DFT results

cubic calcium tin oxide by GW (G₀W₀@PBE) => calculated minimum direct band gap 3.821 eV
tetragonal strontium hafnate (space group I4/mcm, tetragonal), +0.75% uniaxial strain along [100] by HSE06@PBE => calculated minimum direct band gap 5.834 eV [experiment: SrHfO3 (Pnma): band gap = 6.1 eV (film, spectroscopic ellipsometry)]
AuCsSe (space group Cmcm, orthorhombic), +1.2% uniaxial strain along [100] by HSE06@PBE => calculated minimum direct band gap 2.735 eV
monoclinic hafnia, -2.25% biaxial strain in the (001) plane by DFT (r2SCAN) => calculated minimum direct band gap 4.800 eV [experiment: unstrained HfO2 (monoclinic, P21/c): smallest direct gap = 5.61 eV (powder, 300 K, diffuse reflectance)]
Ga4Al2P3As3 (space group P-4m2) by DFT-LDA => calculated minimum direct band gap 1.267 eV
YInN2 (space group C2/m), -2% uniaxial strain along [100] by DFT (PBE) => calculated minimum direct band gap 0.670 eV
NaCl-type barium selenide by HSE06@PBE => calculated minimum direct band gap 3.068 eV [experiment: smallest direct gap = 3.66 eV (NaCl type, single crystal, 2 K, direct gap at X point)]
YGaN2 (space group P3m1), on the lattice of InGaN2 by DFT (PBEsol) => calculated minimum direct band gap 1.772 eV
SnSi$_{3}$O$_{8}$ (space group P2/m, monoclinic), -1.5% uniaxial strain along [001] by HSE06@PBE => calculated minimum direct band gap 5.093 eV
Al$_{3}$La$_{3}$N$_{2}$O$_{6}$ (space group Cm, monoclinic) by DFT (PBEsol) => calculated minimum direct band gap 2.498 eV
Al$_{2}$InScN$_{4}$ (space group P3m1, trigonal), -3% biaxial strain in the (10-10) plane by DFT (r2SCAN) => calculated minimum direct band gap 1.952 eV
GeSi$_{2}$N$_{4}$ (space group Imma, orthorhombic), +1.12% shear strain between [010] and [001] by LAK => calculated minimum direct band gap 2.933 eV
magnesium germanium nitride (space group P2$_{1}$/c, monoclinic), -2% biaxial strain in the (010) plane by hybrid DFT (HSE06) => calculated minimum direct band gap 3.820 eV [experiment: MgGeN2 (Pna21): band gap = 4.28 eV (film, optical transmittance)]
GeBr4 (space group P-43m), +4.5% biaxial strain in the (001) plane by LAK => calculated minimum direct band gap 3.164 eV
MoWSe$_{4}$ (space group P$\bar{6}$m2, hexagonal) by PBE0 => calculated minimum direct band gap 2.575 eV [experiment: MoWSe4 (alloy, P63/mmc): smallest direct gap = 1.6 eV (80 K, reflectance)]
ZnMgO$_{2}$ (space group R3m, rhombohedral) by GW (G₀W₀@PBEsol) => calculated minimum direct band gap 3.249 eV [experiment: ZnMgO2 (alloy, P63mc): band gap = 4.5 eV (film)]
Mo3S4Te2, sheet, +1.6% uniaxial strain along a shortest lattice vector, other dimensions held by GLLB-SC => calculated minimum direct band gap 2.058 eV
In2GaP3 (space group Imm2), on the lattice of In2GaAs3 by DFT (PBEsol) => calculated minimum direct band gap 0.159 eV
Nb$_{3}$Al$_{3}$N$_{8}$ (space group P$\bar{6}$, hexagonal), at 15 GPa by DFT-LDA (remark: doubtful) => calculated minimum direct band gap 1.374 eV
PTO (space group R3m, rhombohedral), on the lattice of BaTiO3 by hybrid DFT (HSE06) => calculated minimum direct band gap 3.942 eV
Cs2Ge2Cl3Br3 (space group Cm) by GW (G₀W₀@PBE) => calculated minimum direct band gap 1.471 eV
GaAl$_{5}$P$_{6}$ (space group P31m, trigonal) by PBE0@PBE => calculated minimum direct band gap 3.603 eV
TiGe$_{2}$O$_{6}$ (space group C2, monoclinic), -1% biaxial strain in the (010) plane by DFT (PBE) => calculated minimum direct band gap 4.111 eV
Ti$_{2}$MgSrO$_{6}$ (space group I4mm, tetragonal) by rSCAN => calculated minimum direct band gap 3.115 eV
GeC5 (space group P3m1), +2.4% biaxial strain in the (0001) plane, other dimensions held by GW (G₀W₀@PBE) => calculated minimum direct band gap 3.507 eV
PdBa$_{4}$O$_{6}$ (space group R$\bar{3}$c, rhombohedral), +2.4% biaxial strain in the (10-10) plane by LAK => calculated minimum direct band gap 1.623 eV
Sn$_{2}$Si$_{3}$O$_{10}$ (space group C2, monoclinic), on the lattice of Ge2Si3O10 by HSE06@PBE => calculated minimum direct band gap 5.436 eV
moissanite-6H (silicon carbide) by hybrid DFT (HSE06) => calculated minimum direct band gap 4.172 eV [experiment: SiC (3C, F-43m): smallest direct gap = 6.0 eV (298 K)]
AlGaIn2O6 (space group Cm, #8), (001) biaxial strain, ε = -1% by DFT (PBEsol) => calculated minimum direct band gap 1.503 eV
vaterite calcium carbonate (Ama2 model) by HSE06@PBE => calculated minimum direct band gap 7.071 eV
MgSiO3 (space group R3c), -1.5% uniaxial strain along [0001] by DFT (PBE) => calculated minimum direct band gap 5.292 eV [experiment: unstrained MgSiO3 (enstatite, Pbca): band gap = 8.8 eV (300 K, normal-incidence specular reflectance)]
ZnCdS$_{2}$ (space group P$\bar{4}$m2, tetragonal), +0.5% biaxial strain in the (110) plane by RPBE => calculated minimum direct band gap 1.511 eV